* WZ-BN layer (thickness d = 9 µm, doping N = 2 × 10¹⁵ cm⁻³): Band-to-band tunnelling model with HSE06 gap and PBE momentum matrix elements (remark: an upper limit) log10 of the tunnelling current at breakdown -20 A/cm²
* MgSiO3 [Pbcn]: DFT (r2SCAN) magnetic moment 0.0 μB/atom
* BaNi2Si2 [Cmcm]: r²SCAN+rVV10 volume 19 Å³/atom [measured: volume = 19.70 Å³/atom (diffraction)]
* trigonal PbBiReO<sub>7</sub> [P-3, no. 147]: r²SCAN+rVV10 formation energy -1.4 eV/atom
* marcasite-type copper diselenide (101): DFT-PBE surface energy 0.2 J/m2
* Pt/Ir/Pd(111) at −1.5% strain: VASP (RPBE) d-band centre -2.35 eV, lowest exchange energy with the second layer 0.22 eV, height of OH above the scaling line 0.07 eV, overpotential of oxygen reduction 0.613 V
* hexagonal KZnP [P-6m2, no. 187]: the study of doping limits (r²SCAN, against HSE06's band edges) p-type doping limit above the valence-band top -0.88 eV, n-type doping limit below the conduction-band bottom -0.59 eV
* ZrTi4Te4 [I4/m]: DFT (LDA) volume 21 Å³/atom
* trigonal boron phosphide (BP) [P3m1, no. 156]: DFT (r2SCAN) shear modulus 174 GPa, Young's modulus 389 GPa [measured: BP (F-43m): shear modulus = 136 GPa, Young's modulus = 362 GPa (polycrystal, nanoindentation)]
* ThAuAl [P-62m]: r²SCAN+rVV10 volume 22 Å³/atom
* rock-salt vanadium carbide: DFT (r2SCAN) volume 9 Å³/atom [measured: volume = 9.14 Å³/atom (diffraction)]
* tetragonal AgCuHgI<sub>4</sub> (001) [I-4, no. 82]: learned potential, on a structure that it relaxed and DFT didn't adsorption energy of CO by a learned potential, on a structure that it relaxed and DFT didn't -0.48 eV